Simulation summary

| compound | symmetry | case | functional | remark | result | experiment |
|---|---|---|---|---|---|---|
| Ga₈TeSe₇ | P1 | selenium-site phosphorus (site 3 of 7), 1 in every 14 substituted | HSE06+D3(BJ) | - | calculated widest gap near the Fermi level 1.093 eV; calculated gap between filled and empty levels 0.000 eV | - |
| stannite CZGS | I4̄2m | copper-site nickel, 1 in every 10 substituted | SOGGA | - | calculated widest gap near the Fermi level 0.217 eV; calculated gap between filled and empty levels 0.000 eV | undoped Cu2ZnGeS4 (stannite, I-42m): band gap = 2.25 eV (300 K, direct) |
| KGeTe₃ | P1̄ | potassium-site barium, 1 in every 6 substituted | HSE06 | - | calculated widest gap near the Fermi level 1.104 eV; calculated gap between filled and empty levels 0.000 eV | - |
| SnGeSe₃ | P2₁/c | neutral interstitial tin, 40-site supercell | HSE06 | - | calculated widest gap near the Fermi level 0.846 eV; calculated gap between filled and empty levels 0.846 eV | - |
| ZrRuI₆ | P31m | zirconium-site yttrium, 1 in every 6 substituted | LDA | - | calculated widest gap near the Fermi level 0.926 eV; calculated gap between filled and empty levels 0.000 eV | - |
| SrCrF4 | I4/mcm | S substituting for F, 1 in 16 | HSE06 | - | calculated widest gap near the Fermi level 3.137 eV; calculated gap between filled and empty levels 3.137 eV; net spin moment of the cell 15 μB; largest spin moment on one atom 3.276 μB | - |
| In₄AlP₄Sb | Imm2 | neutral lithium interstitial, 30-site supercell | HSE06 | - | calculated widest gap near the Fermi level 1.046 eV; calculated gap between filled and empty levels 0.000 eV | - |
| Hf₂Se₃Te | Pm | selenium-site chlorine (site 2 of 3), 1 in every 12 substituted | HSE06+D3(BJ) | - | calculated widest gap near the Fermi level 0.510 eV; calculated gap between filled and empty levels 0.000 eV | - |
| Ba₂BiTaO₆ | C2/m | - | HLE16 | - | calculated widest gap near the Fermi level 3.012 eV; calculated gap between filled and empty levels 3.012 eV | Ba2BiTaO6 (R-3): band gap = 3.2 eV (film, 40 nm, optical absorption) |
| CuPN₂ | I4̄2d | - | r²SCANh | - | calculated widest gap near the Fermi level 2.982 eV; calculated gap between filled and empty levels 2.982 eV | - |
| tellurium dioxide (TeO₂) | P2₁2₁2₁ | tellurium-site nickel, 12.5% Ni doping | B3LYP | - | calculated widest gap near the Fermi level 3.158 eV; calculated gap between filled and empty levels 3.158 eV; net spin moment of the cell 2 μB; largest spin moment on one atom 1.701 μB | undoped TeO2 (P41212): band gap = 3.58 eV (powder, 295 K, diffuse reflectance) |
| magnesium aluminum oxide (MgAl₂O₄) | Cmcm | magnesium-site sodium, 1 in every 6 substituted | TASK | - | calculated widest gap near the Fermi level 7.427 eV; calculated gap between filled and empty levels 0.000 eV | - |
| nickel perrhenate (NiRe₂O₈) | P3̄m1 | rhenium-site tungsten, 1 in every 6 substituted | HSE06 | - | calculated widest gap near the Fermi level 3.834 eV; calculated gap between filled and empty levels 0.840 eV; net spin moment of the cell 7 μB; largest spin moment on one atom 1.837 μB | - |
| MgGa₂HfO₆ | R3 | neutral oxygen-site vacancy (site 2 of 2), 40-site supercell | DD-PBE0 | - | calculated widest gap near the Fermi level 4.626 eV; calculated gap between filled and empty levels 4.626 eV | - |
| beta-germanium(IV) nitride | P6₃/m | germanium-site gold, 1 in every 18 substituted | HSE06 | - | calculated widest gap near the Fermi level 1.342 eV; calculated gap between filled and empty levels 1.342 eV; net spin moment of the cell 1 μB; largest spin moment on one atom 0.359 μB | - |
| trirutile-type nickel tantalate | - | nickel-site silver, 1 in every 4 substituted | PBEsol | doubtful: the cell isn't fully relaxed | calculated widest gap near the Fermi level 0.535 eV; calculated gap between filled and empty levels 0.000 eV | - |
| RbAuC2 | P4/mmm | - | DD-RSH-CAM | - | calculated widest gap near the Fermi level 4.098 eV; calculated gap between filled and empty levels 4.098 eV | - |
| lanthanum fluoride sulfide (LaSF) | P6̄m2 | fluorine-site chlorine, 1 in every 18 substituted | HSE06 | - | calculated widest gap near the Fermi level 2.478 eV; calculated gap between filled and empty levels 2.478 eV | undoped LaSF (P4/nmm): band gap = 2.8 eV (optical absorption edge) |
| ZrO2 | Pca21 | Ag substituting for Zr, 1 in 8 | HSE06 | - | calculated widest gap near the Fermi level 2.775 eV; calculated gap between filled and empty levels 2.267 eV; net spin moment of the cell 1 μB; largest spin moment on one atom 0.496 μB | undoped ZrO2 (phase not stated): band gap = 5.8 eV (indirect) |
| MgInCl3 | Pm-3m | neutral Mg-on-In antisite, 40-atom cell | HSE06 | doubtful: the cell's symmetry or starting geometry may have kept it from a lower structure | calculated widest gap near the Fermi level 1.914 eV; calculated gap between filled and empty levels 1.651 eV; net spin moment of the cell 1 μB; largest spin moment on one atom 0.234 μB | - |
| Pb₃CdSn₂Se₆ | P1 | lead-site bismuth (site 1 of 3), 1 in every 6 substituted | HSE06 | - | calculated widest gap near the Fermi level 0.476 eV; calculated gap between filled and empty levels 0.000 eV | - |
| Sr₃CaRu₂O₉ | P2₁/c | - | r²SCAN0 | not the ground state | calculated widest gap near the Fermi level 3.230 eV; calculated gap between filled and empty levels 3.230 eV; largest spin moment on one atom 1.810 μB | ordered moment = 1.77 μB (for Ru, 1.5 K, neutron powder diffraction) |
| Ga₅Al₂P₄As₃ | R3m | aluminum-site silicon (next to 1 As and 3 P), 1 in every 6 substituted | LDA | - | calculated widest gap near the Fermi level 0.847 eV; calculated gap between filled and empty levels 0.000 eV | - |
| Cs3TeO4F | P-43m | - | DD-r²SCANH | - | calculated widest gap near the Fermi level 7.597 eV; calculated gap between filled and empty levels 7.597 eV | - |